Calculated properties

BLYP run on ordered Zr0.5Ti0.5As [P-6m2, #187], ordered, space group P-6m2, 27% unlike pairs finished: volume = 20.0 Å³ per atom
SevenNet-l3i5 (machine-learned potential) run on Ca3Nb2O9Sn [P-3m1, #164] finished: volume = 15.1 Å³ per atom
EAM (force field) run on CoFe6 [C2/m, #12] finished: volume = 11.6 Å³ per atom
GGA-PBEsol run on HfO8SiZr2 [Pmm2, #25] finished: volume = 10.5 Å³ per atom
PBE+D3 run on ordered AgI0.5Br0.5 [P4/mmm, #123] finished: volume = 26.2 Å³ per atom
MACE-MPA-0 (machine-learned potential) run on La2ScAlO6 [I4/m], +2% biaxial strain in the (001) plane finished: volume = 12.5 Å³ per atom
rev-vdW-DF2 run on ordered MoS0.75SeTe0.25 [P3m1, #156] finished: volume = 20.0 Å³ per atom
PBE+D3 run on LuS [F-43m, #216] finished: volume = 26.0 Å³ per atom [measured: LuS (Fm-3m): volume 19.12 Å³/atom (diffraction)]
GGA-PBE run on Ca3Mn2O7 [Cmcm, #63], -2.4% [001] uniaxial strain finished: volume = 11.2 Å³ per atom [measured: unstrained Ca3Mn2O7 (Cmcm): volume 11.21 Å³/atom (diffraction)]
GGA-PBEsol run on O4SbSc [P-4m2, #115] finished: volume = 10.8 Å³ per atom
PET-OMAD-S (machine-learned potential) run on ZrMoN2 [P-6m2], +0.5% biaxial strain in the (0001) plane finished: volume = 10.7 Å³ per atom
GGA-PBEsol run on ordered Cd0.25Zn0.75Se [Pm, #6] finished: volume = 23.7 Å³ per atom